DFT results

formula & space group & system & measured & method & remark & result \\
\hline
monoclinic Ge$_{2}$SnTe$_{4}$ & C2/m, monoclinic & - & - & r²SCAN+SOC & - & density of states within about 0.2 eV of the Fermi energy 0.386 states/eV per atom \\
tetragonal Nb$_{2}$HfSr$_{3}$O$_{9}$ & P4/mmm, tetragonal & - & - & r²SCAN+SOC & - & density of states within about 0.4 eV of the Fermi energy 0.174 states/eV per atom \\
orthorhombic Sn$_{2}$Al$_{2}$Ba$_{3}$ & Immm, orthorhombic & - & volume 35.41 Å³/atom (diffraction) & r2SCAN & - & atomic volume 36.1 Å³/atom \\
(110)-oriented cubic MoWNb$_{2}$ surface & Fm$\bar{3}$m, cubic & t$_{film}$ = 4.5 Å & - & r2SCAN & - & E$_{surf}$ 2.84 J m-2 \\
(100)-oriented tetragonal Ni$_{4}$Pd$_{3}$Co surface & I4/mmm, tetragonal & t$_{film}$ = 5.5 Å & - & HSE06 & doubtful: the cells may be in different spin or electronic states, so their differences needn't come from the stated change & magnetic moment per atom 0.86 μB per atom \\
CsBrF6 & R-3m & (11-20) surface, 8.6 Å film & - & r²SCAN-L & - & CBM depth below vacuum 4.42 eV \\
cubic Ga$_{2}$ScLa & Fm$\bar{3}$m, cubic & neutral interstitial hydrogen, relative to the pure elements, supercell of 32 atoms & - & r²SCAN+D3(BJ)+SOC & doubtful: it includes the strain energy of another functional's geometry & defect formation enthalpy ΔH$_{f}$ 0.08 eV \\
rhombohedral In$_{3}$Te$_{4}$ & R$\bar{3}$m, rhombohedral & substitutional zinc on the indium site (site 1 of 2), 1 of 12 replaced & - & HSE06+D3(BJ) & - & substitution energy 0.23 eV \\